compound & space group & case & method & remark & result & experiment \\
\hline
monoclinic W$_3$TaS$_4$Se$_4$ & No. 8 & As atom occupying a Se lattice site (site 4 of 4), 1 in 8 & vdW-DF-C09 & - & density of states within about 0.4 eV of the Fermi level 0.292 states/eV per atom & - \\
SrMgZn2F8 & Cmmm & (010) surface, 10.6 Å film & HSE06 & - & ionization potential 9.03 eV & - \\
Ba2SnBi2 & Cc & Sr substituting for Ba (7-fold site), 1 in 12 & r²SCAN+SOC & doubtful: it includes the strain energy of another functional's geometry & substitution energy 0.31 eV & - \\
Ca2MgZn3 & P63/mmc & Ag substituting for Mg, 1 in 6 & PBEsol & - & density of states within about 0.4 eV of the Fermi level 0.539 states/eV per atom & - \\
tetragonal CrBa$_2$O$_3$F (100) surface & No. 129 & 9.8 Å film & HSE06 & - & surface energy 0.82 J/m² & - \\
cubic AlBa$_3$O & No. 221 & - & r2SCAN & - & density of states within about 0.4 eV of the Fermi level 0.780 states/eV per atom & - \\
tetragonal Rb$_2$TeO$_2$F$_4$ (101) surface & No. 87 & 5.1 Å film & HISS+SOC & - & theoretical smallest direct gap 6.523 eV & - \\
Ta4N5 & I4/m & B substituting for N (5-fold site), 1 in 20 & PBEsol & - & substitution energy 2.40 eV & - \\
CsCl-type ZnSc & - & - & r2SCAN & - & lattice constant a 3.334 Å & a = 3.35 Å (diffraction) \\
rhombohedral In$_4$Ag$_2$RhBa & No. 166 & - & HSE06 & - & theoretical band gap 0.00 eV & - \\
Al4TeSeS2 & Cm & - & r²SCAN+D3(BJ) & - & onset of strong absorption (10 per μm) 2.959 eV; reflectance at 589 nm 22.81 %; refractive index at 589 nm 2.828; extinction coefficient at 589 nm 0.019; refractive index at 193 nm 2.069; extinction coefficient at 193 nm 2.466 & - \\
tetragonal Al$_2$ZrSc$_9$ & No. 123 & neutral Zr-on-Sc antisite (site 3 of 4), 24-atom cell, from the pure elements & vdW-DF-cx & doubtful: it includes the strain energy of another functional's geometry & formation energy 0.05 eV & - \\
trigonal NiPd$_7$Pt$_4$ & No. 164 & - & WC & doubtful: the run may have ended in a false, metastable or unconverged electronic or spin state & density of states within about 0.4 eV of the Fermi level 1.735 states/eV per atom; largest spin moment on one atom 0.000 μB & - \\
tetragonal NiCo$_4$Si$_5$ & No. 83 & - & HSE06 & - & density of states within about 0.4 eV of the Fermi level 0.273 states/eV per atom; spin polarisation near the Fermi level -47.76 %; largest spin moment on one atom 0.900 μB & - \\
L12 MnNi3 & Pm-3m & (311) surface, 5.3 Å film & HSE06 & - & theoretical band gap 0.00 eV & bulk MnNi3 (ordered fcc, Pm-3m): band gap = 0 eV (metallic, no gap) \\
tetragonal Sr$_2$Pd$_4$GeBi$_3$ & No. 115 & neutral missing Pd atom (site 2 of 3), 30-atom cell, from the pure elements & PBEsol & - & formation energy 0.68 eV & - \\
monoclinic Mo$_3$W$_2$Nb$_2$ (100) surface & No. 12 & 14.9 Å film & vdW-DF-cx & doubtful: it includes the strain energy of another functional's geometry & surface energy 3.63 J/m² & - \\
Fe5CoNi4 & - & (110) film, about 8 Å thick ({310} on the underlying tetragonal axes) & rev-vdW-DF2 & - & net magnetic moment 1.76 μB per atom & - \\
tetragonal CuRh$_5$ (101) surface & No. 123 & 7.8 Å film & r2SCAN & - & mean distance to the nearest neighbour 2.569 Å; distance between the film's outermost nuclei 6.721 Å; shortest distance between two atoms 2.540 Å & - \\
triclinic Y$_6$As$_2$PS$_3$ & No. 2 & Br atom occupying a S lattice site (site 2 of 2), 1 in 9 & HSE06 & - & density of states within about 0.4 eV of the Fermi level 0.281 states/eV per atom & - \\
trigonal Y$_2$BaS$_3$ (10$\bar{1}$0) surface & No. 164 & 10.3 Å film & r2SCAN & - & density of states within about 0.2 eV of the Fermi level 0.444 states/eV per atom & - \\
Ti2Ni2Al & P4/mbm & (100) surface, 10.1 Å film & r2SCAN & - & surface energy 2.53 J/m² & - \\
tetragonal Al$_2$CaTe$_4$ & No. 97 & - & LDA & - & hole mass (harmonic mean over directions) 0.482 m_e & - \\
tetragonal PtIr$_3$ (100) surface & No. 139 & 3.8 Å film & r2SCAN & - & surface energy 2.77 J/m² & - \\
Na2CdSiSe4 & I-4 & (100) surface, 6.7 Å film & HSE06 & - & theoretical smallest direct gap 2.950 eV & - \\
Ti & C2/m & Ta substituting for Ti (site 1 of 2), 1 in 36 & PET-MAD-S 1.6 (machine-learned potential) & - & substitution energy 0.18 eV & - \\
chalcopyrite silver indium disulfide & - & Rh atom occupying an In lattice site, 1 in 8 & SevenNet-l3i5 (machine-learned potential) & - & substitution energy 2.14 eV & - \\
hexagonal Hf$_6$Si$_2$P (10$\bar{1}$0) surface & No. 189 & 6.2 Å film & r2SCAN & - & surface energy 2.36 J/m² & - \\
orthorhombic Hf$_2$GeSiO$_8$ & No. 35 & In atom occupying a Si lattice site, 1 in 4 & PBEsol & - & substitution energy 4.76 eV & - \\
trigonal Zn$_2$Hg$_2$SeTe$_3$ (11$\bar{2}$0) surface & No. 156 & 8.7 Å film & HSE06 & doubtful: it includes the strain energy of another functional's geometry & surface energy 0.14 J/m² & - \\
monoclinic Au$_6$Pd$_3$Mn$_2$ (100) surface & No. 12 & 8.6 Å film & LDA & - & net magnetic moment 0.81 μB per atom & - \\
orthorhombic Ni$_3$Pt$_3$Fe$_2$ & No. 47 & neutral Ni-on-Fe antisite, 32-atom cell & SOGGA & - & density of states within about 0.4 eV of the Fermi level 1.024 states/eV per atom; spin polarisation near the Fermi level -44.10 %; net spin moment of the cell 35.21 μB; largest spin moment on one atom 3.096 μB & - \\